Computed values

* In2GaAlN4 (Cm), +0.75% uniaxial strain along [100]: BLYP hole mass (harmonic mean over directions) 0.321 m_e
* MoP (P-6m2): DFT (PBEsol) elastic constant C13 166.6 GPa, elastic constant C33 512.6 GPa, elastic constant C44 183.8 GPa
* SnSi2C3 (P3m1): PW91 density of states within about 0.2 eV of the Fermi level 0.153 states/eV per atom
* ScGe2SbSe5 (P3m1): DFT (LDA) (remark: doubtful) electron effective mass 0.55 m_e
* VCoSi (F-43m): DFT (LDA) computed smallest direct gap 0.952 eV
* Ge2N2O (Cmc21): DFT (PBEsol) volume 13.7 Å³/atom [observed: volume 13.68 Å³/atom (diffraction)]
* SrBi2O6 (P-31m), +1.5% uniaxial strain along [0001]: MACE-MPA-0 (machine-learned potential) (remark: without LO-TO splitting) highest zone-center phonon 577 cm-1
* LiInBr2 (P4/mmm): DFT (PBE) volume 27.0 Å³/atom
* TiO (P-62m): revPBE (remark: doubtful: it includes the strain energy of another functional's geometry) energy relative to the C2/m structure -34.42 meV/atom
* rock-salt SrTe (Fm-3m), +1.6% biaxial strain in the (001) plane, other dimensions held: PBEsol+SOC (remark: doubtful) electron effective mass 0.35 m_e
* Pd5Hg (P3m1): PET-OMAD-S (machine-learned potential) volume 15.4 Å³/atom
* SnHfSiO6 (P2), -3% uniaxial strain along [010]: DFT (PBEsol) electron effective mass 0.80 m_e
* Mn3NiSb3As5 (Pm): DFT (r2SCAN) (remark: not the ground state) magnetic moment 0.50 μB/atom
* CoAl (R-3m), -1% biaxial strain in the (0001) plane: DFT (PBEsol) density of states within about 0.2 eV of the Fermi level 0.938 states/eV per atom, mean Fermi velocity 3.407 10⁵ m/s, largest spin moment on one atom 0.567 μB, energy relative to the unstrained cell 2.575 meV/atom, mean in-plane stress, positive in tension -3.175 GPa
* Mg2CdCl6 (C2/m): PBE+D3(BJ) electron effective mass 0.53 m_e
* Hg3Ga3Se2STe3, 2D sheet, on the lattice of In3Ga3Se2STe3: DFT (PBEsol) (remark: doubtful) work function 5.57 eV